Simulation summary

Within HISS, a sheet of YPSe4 (space group P-1) (1 layer) is found to have an electron affinity (EA) of 4.21 eV.

Within SevenNet-l3i5 (machine-learned potential), corundum-type V2O3 (space group R-3c) is found to have a cell volume per atom of 10.7 Å^3/atom. When it is measured, the volume is 9.88 Å³/atom (diffraction).

Within DFT-r2SCAN, Mn3VSe6 (space group R3) (remark: not the ground state) is found to have a mean density of states in a window of roughly ±0.4 eV centred on EF of 0.387 states/eV per atom, a spin polarization near EF of 99.26 % and a maximum site-projected spin moment of 4.094 μB.

Within DFT-PBEsol, ZrPbF6 (space group Cmme) is found to have a cell volume per atom of 14.0 Å^3/atom.

Al3GaS4I4 (space group Cm) was studied in BEEF-vdW, where its conduction-band effective mass equals 0.56 m_e.

A neutral Co-on-Ni antisite (Co(Ni)) (site 1 of 4) in Al7Ni4Co3 (space group Pm) (simulation box of 28 atoms) was studied in DFT-r2SCAN, where its spin polarization near EF equals 11.26 %, its M_tot per cell equals 6.046 μB and its maximum site-projected spin moment equals 0.998 μB.

A neutral vacancy on the Sn sublattice (V(Sn)) (4-fold site) in Sn7Rh3 (space group Im-3m) (simulation box of 40 atoms) was studied in DFT-PBEsol, where its mean density of states in a window of roughly ±0.4 eV centred on EF equals 0.372 states/eV per atom.

Within DFT-r2SCAN, IrCaO3 (space group Cmcm) is found to have a mean density of states in a window of roughly ±0.4 eV centred on EF of 0.521 states/eV per atom.

BaCa2RuFe2O9 (space group P3m1) was studied in HSEsol, where its mean density of states in a window of roughly ±0.4 eV centred on EF equals 0.074 states/eV per atom, its spin polarization near EF equals 89.24 % and its maximum site-projected spin moment equals 3.879 μB.

AlPt2Co3 (space group P4/mmm) was studied in PBEsol+DMFT, where its computed band gap equals 0.00 eV.

Within DFT-PBEsol, a neutral vacancy on the As sublattice (V(As)) (site 1 of 3) in In8As7Sb (space group P-4m2) (simulation box of 32 atoms) is found to have a computed HOMO-LUMO gap of 0.000 eV.

Within SOGGA, CuPt2Mo(110) surface (space group P4/mmm) (5.8 Å thin film) is found to have a mean density of states in a window of roughly ±0.2 eV centred on EF of 0.699 states/eV per atom.

Within DFT (LDA), a (010) film of Ta2SrO6 (approximately 8 Å thick, indexed in the ordered unit cell, with Sb on the outermost Ta sites) is found to have an electron affinity (EA) of 4.52 eV.

Within DFT-r2SCAN, Al8Pd7Ni (space group R3) is found to have a formation energy from the elements of -0.89 eV atom⁻¹.

Cd3Pd (space group P63/mmc) was studied in N12, where its computed band gap equals 0.00 eV.

Within DFT-r2SCAN, a neutral Se-on-As antisite (Se(As)) in a sheet of MnAsSe4 (simulation box of 36 atoms) is found to have a work function of 5.51 eV.

Within r²SCAN+SOC, ZnCuHf(11-20) surface (space group P-6m2) (10.7 Å thin film) is found to have a mean density of states in a window of roughly ±0.2 eV centred on EF of 0.758 states/eV per atom.

Within DFT (LDA), a P-on-S substitution (P(S)) in CuAg2SbS4 (space group I-42m) (site fraction 1/16) is found to have a mean density of states in a window of roughly ±0.4 eV centred on EF of 0.279 states/eV per atom.

Within DFT-PBEsol, a Nb-on-Sc substitution (Nb(Sc)) in B1 ScN (site fraction 1/16) is found to have a substitution energy of 0.66 eV.

Within optPBE-vdW, the (110) surface of ZrTiPd (space group I4mm) (11.2 Å film) is found to have a mean density of states in a window of roughly ±0.2 eV centred on EF of 1.100 states/eV per atom.

Within r²SCAN+rVV10, a Cr-on-Cu substitution (Cr(Cu)) (site 2 of 3) in gamma-MoCuO4 (space group P-1) (site fraction 1/6) is found to have a M_tot per cell of 7 μB and a maximum site-projected spin moment of 2.447 μB.

Sn2InPt3La3 (space group Amm2) was studied in DFT-r2SCAN, where its cell length a equals 4.209 Å, its unit cell dimension b equals 13.29 Å, its c lattice constant equals 7.687 Å, its density ρ equals 10.46 g/cm^3, its average nearest-neighbor distance equals 2.949 Å and its Sn–neighbour distance averaged over the 12 closest atoms equals 3.229 Å.

Nb4MoNi (space group P4/mmm) was studied in DFT-PBEsol, where its cell volume per atom equals 16.0 Å^3/atom.

Ga3NPAs(010) surface (space group Imm2) (7.4 Å thin film) was studied in DFT-r2SCAN, where its electron affinity (EA) equals 4.52 eV.